With PET-OMAD-S (machine-learned potential), we obtain for RbNa2Li3P2 (R-3m, rhombohedral) a shear modulus (Hill average) of 12.17 GPa, a Young's modulus (Hill average) of 30.60 GPa, an elastic constant C11 of 30.27 GPa, an elastic constant C12 of 13.56 GPa, an elastic constant C13 of 14.47 GPa and an elastic constant C33 of 48.38 GPa.
Calculations on CdSiP2 (I-42d) (-0.75% biaxial strain in the (001) plane) with HSE06 yield a strain normal to the (001) plane of 0.887 %.
Calculations on Cs4Li3AgTi2Te8 (C2, monoclinic) with r²SCAN yield a hole mass (harmonic mean over directions) of 0.872 m_e.
Calculations on Ba2MgP2 (Cmc21) with HSE06 yield a calculated smallest direct gap of 1.832 eV.
With LDA, we obtain for rock-salt titanium nitride (Fm-3m, cubic) a density of states within about 0.2 eV of the Fermi level of 0.391 states/eV per atom and a mean Fermi velocity of 7.457 10⁵ m/s.
Calculations on C6H4S4 (P-1) (at 0.5 GPa) with rVV10 (remark: without LO-TO splitting) yield a highest zone-center phonon of 3145 cm-1.
With GGA-PBEsol, we obtain for Ga5NPAs3 (P1, triclinic) (P1 ordering, 45% unlike pairs) (remark: doubtful: it relaxed to a cell whose proportions differ from the given one's by over 8%) a formation energy of -0.27 eV/atom.
Calculations on CdH12TeO9 (R3) with r²SCAN yield a shear modulus (Hill average) of 10.14 GPa, a Young's modulus (Hill average) of 27.67 GPa, an elastic constant C11 of 66.16 GPa, an elastic constant C12 of 37.98 GPa and an elastic constant C13 of 18.15 GPa.
Calculations on Ga2NSb (P3m1) (+4.5% shear strain between [1-100] and [0001]) with GGA-PBEsol yield a shear stress of 0.299 GPa.
Calculations on thortveitite-type yttrium pyrosilicate (under an applied pressure of 3 GPa) with r²SCAN yield a calculated smallest direct gap of 5.519 eV.
With SCAN, we obtain for BaSr2MgSb2O (I4mm, tetragonal) (remark: doubtful: it includes the strain energy of another functional's geometry) a formation energy of -1.48 eV/atom.
With OFR2, we obtain for MgMnRu4Ga2 (P4/mmm, tetragonal) (P4/mmm ordering, 33% unlike pairs) a magnetic moment of 0.25 μB/atom.
Calculations on zinc titanium nitride (P3m1, trigonal) with GGA-PBEsol yield a volume of 10.4 Å³/atom.
Calculations on CsVAs2S7 (C2, monoclinic) with GGA-PBEsol yield a volume of 26.5 Å³/atom.
With r²SCAN, we obtain for Ba3LaAg4 (P4/mmm, tetragonal) a formation energy of -0.24 eV/atom.
Calculations on EuCoZn3 (Pm-3m, cubic) with SevenNet-l3i5 (machine-learned potential) yield a bulk modulus of 59 GPa.
Calculations on MnFe2Ni (P4/mmm, tetragonal) (+1.6% biaxial strain in (001), no Poisson relaxation) with HSE06 yield a density of states within about 0.2 eV of the Fermi level of 0.312 states/eV per atom, a spin polarisation near the Fermi level of -31.64 % and a largest spin moment on one atom of 3.440 μB.
Calculations on Li7Mn5O12 (P2/m, monoclinic) (-3% biaxial strain in (100), no Poisson relaxation) with r²SCAN yield a calculated band gap of 0.00 eV.
With GGA-PBEsol, we obtain for PtSbS (P213, cubic) a reflectance at 589 nm of 42.33 %, a refractive index at 589 nm of 3.622, an extinction coefficient at 589 nm of 1.939, a refractive index at 193 nm of 1.879 and an extinction coefficient at 193 nm of 2.343.
With GGA-PBEsol, we obtain for Tl2RbAsF6 (Fm-3m, cubic) (constrained to the Cs2RbAsF6 lattice) a median energy of the optical transitions of 7.399 eV.
Calculations on AuZn2Ag (P4/mmm, tetragonal) with SCAN yield a volume of 15.2 Å³/atom. When AuZn2Ag (Fm-3m) is measured, the volume is 15.60 Å³/atom (diffraction).
Calculations on Mn5Co6Ge (Immm, orthorhombic) (ε_[001] = +2%, uniaxial) with GGA-PBEsol yield a longest distance from Co to its first shell of neighbours of 2.482 Å and a mean transverse strain of -0.498 %.
Calculations on molybdenum triselenide (Cmcm, orthorhombic) with HSE06 yield a calculated band gap of 0.00 eV.
Calculations on Mg3TaO4 (Cmmm, orthorhombic) (constrained to the Mg3VO4 lattice) with r²SCAN yield a mean distance to the nearest neighbour of 2.066 Å and a mean distance from the Ta site to its 6 nearest neighbours of 2.210 Å.
With GGA-PBEsol, we obtain for Lu2Fe2O3Se2 (I4/mmm, tetragonal) (remark: doubtful) a density of states within about 0.2 eV of the Fermi level of 0.523 states/eV per atom.
With HSE06, we obtain for Li14MnCuO9 (P3, trigonal) (biaxial ε∥ = +2%, (0001) plane) (remark: doubtful) a calculated band gap of 0.90 eV.
Calculations on cubic perovskite SrFeO3 (Pm-3m) (+2% biaxial strain in the (001) plane) with HLE17 yield a magnetic moment of 0.82 μB/atom. Experimentally, unstrained SrFeO3 (Pm-3m) has a saturation moment per atom of 0.7 μB (in a saturating field, 4 K, pulsed-field magnetization along [111]).
Calculations on YRh3Si2 (P6/mmm, hexagonal) with r²SCAN yield a formation energy of -1.09 eV/atom.
With GFN1-xTB (tight binding), we obtain for Sn2SiGe2 (R3m, rhombohedral) (biaxial ε∥ = -2.4%, (0001) plane) an energy relative to the unstrained cell of 8.614 meV/atom and a mean in-plane stress, positive in tension of -2.089 GPa.
Calculations on tungsten (Pm-3n, cubic) (ε_[110] = -0.5%, uniaxial) with LDA yield a calculated band gap of 0.00 eV. As measured, unstrained W (β, Pm-3n) has a band gap of 0 eV (a metal, no gap).
Calculations on C18H10Cl2O2S2 (P-1, triclinic) (ε_[100] = -2.4%, uniaxial) with r2SCAN+D3(BJ) (remark: doubtful) yield an electron effective mass of 6.92 m_e.
Calculations on ZrP2O6H2 (P-3m1, trigonal) (biaxial ε∥ = +1.6%, (0001) plane) with rev-vdW-DF2 yield a volume of 12.7 Å³/atom. As measured, unstrained ZrP2O6H2 (P-3m1) has a volume of 12.89 Å³/atom (diffraction).